Calculated properties

compound & symmetry & system & theory & calculated lowest direct band-gap energy E$_{dir}$ [eV] & experiment \\
\hline
BiSbSe$_{2}$Te & R3m & - & GW (G₀W₀@PBE) & 0.574 & BiSbSe2Te (alloy, R-3m): band gap 0.16 eV (300 K, onset of infrared transmittance) \\
hexagonal lanthanum oxide & P-3m1 & - & GW (G₀W₀@PBE) & 5.598 & La2O3 (C-form, Ia-3): optical gap 5.6 eV (film, onset of strong absorption, UV absorption edge) \\
KH$_{2}$PO$_{3}$S & Cm & ε$_{biax}$ = +0.5% in the (010) plane & PBE0@PBE & 6.802 & - \\
LiBiO3 & R-3c & on the lattice of LiNbO3 & DFT-PBE & 1.207 & unstrained LiBiO3 (Pccn): optical gap 1.8 eV (diffuse reflectance) \\
ZnO (zinc oxide) & - & ε$_{biax}$ = +1.5% in the (11-20) plane & LAK & 1.291 & unstrained ZnO (P63mc): band gap 3.37 eV (powder, 10 K, photoluminescence) \\
ordered Cd$_{0.5}$Zn$_{0.5}$SnO$_{3}$ & R3 & under uniaxial strain of -1.5% in the [11-20] direction, other dimensions fixed & DFT-PBEsol & 1.379 & - \\
ordered Mg$_{0.5}$Zn$_{0.5}$O & P3m1 & ε$_{biax}$ = +1% in the (11-20) plane & HSE06@PBE & 3.504 & Mg0.5Zn0.5O (alloy, P63mc): band gap 4.5 eV (film) \\
CsNbF6 & R-3 & - & HSE06@PBE & 8.319 & - \\
AlSc$_{2}$N$_{3}$ & P-3m1 & at a pressure of 3 GPa & DFT-PBEsol & 1.771 & - \\
SnSi$_{5}$C$_{6}$ & P3m1 & ε$_{biax}$ = -1.5% in the (10-10) plane & DFT-PBEsol & 2.412 & - \\
hexagonal GST & P-3m1 & +2% axial strain in the [11-20] direction & HSE06@PBE & 0.446 & unstrained Ge2Sb2Te5 (hexagonal, P-3m1): optical gap 0.5 eV \\
SnGe$_{2}$STe$_{2}$ & Cm & -1% axial strain in the [010] direction & HSE06@PBE & 0.905 & - \\
anatase titanium dioxide & - & +1.6% (100) biaxial strain, out-of-plane dimension fixed & GFN1-xTB (tight binding) & 1.745 & unstrained TiO2 (anatase, I41/amd): smallest direct gap 3.5 eV \\
PdAs2 & C2/c & - & DFT-r2SCAN & 0.658 & - \\
ordered MgSe$_{0.4}$Te$_{0.6}$ & C2/m & shear strain of +1.12% between the [100] and [010] directions & PBE0 & 2.258 & - \\
ordered PbS$_{0.8}$Se$_{0.2}$ & I4/mmm & - & DFT-HSE06 & 0.505 & - \\
MgS (magnesium sulfide) & P6$_{3}$mc & -0.5% axial strain in the [1-100] direction & HSE06@PBE & 4.393 & - \\
Zn$_{2}$As$_{2}$O$_{7}$ (zinc pyroarsenate) & C2/m & - & PBE+D3 & 2.563 & - \\
Pb$_{3}$GeS$_{4}$ & Cm & at a pressure of 3 GPa & rev-vdW-DF2 & 0.515 & - \\
MoHfPbO$_{6}$ & F-43m & lattice parameters set to BaHfMoO$_{6}$ values & DFT-PBEsol & 1.294 & - \\
MgGeO$_{2}$ & P4mm & lattice parameters set to MgSnO$_{2}$ values & DFT-r2SCAN & 2.656 & - \\
GeF$_{2}$ (germanium difluoride) & P2$_{1}$2$_{1}$2$_{1}$ & - & PBE0@PBE & 6.346 & - \\
WS$_{2}$ (tungsten disulfide) & - & freestanding sheet, in-plane strain: +4%, biaxial & WC & 1.450 & - \\
alpha-CsPbI3 & Pm-3m & - & HSE06@PBE & 1.863 & - \\
Sc$_{2}$ZnO$_{4}$ spinel & - & - & rev-vdW-DF2 & 3.057 & - \\
rock-salt CaTe & Fm-3m & +1% uniaxial strain along [001] & WC & 2.498 & - \\
SrO (strontium oxide) & P6$_{3}$/mmc & lattice parameters set to BaO values & DFT-PBEsol & 2.116 & unstrained SrO (phase not stated): smallest direct gap 5.79 eV (2 K, at X) \\
ordered In$_{0.75}$Ga$_{0.25}$S & P3m1 & - & r2SCAN+D4 & 1.259 & - \\
TiSi$_{2}$O$_{6}$ & C2 & lattice parameters set to Si$_{2}$GeO$_{6}$ values & rev-vdW-DF2 & 4.335 & - \\
Al$_{3}$Ga$_{4}$P$_{3}$As$_{4}$ & R3m & - & DFT-PBEsol & 0.888 & - \\
ordered GeS$_{0.25}$Se$_{0.25}$Te$_{0.5}$ & P2/m & - & DFT-PBE & 0.224 & - \\
SnZnO$_{2}$ & P4mm & - & DFT-r2SCAN & 2.163 & - \\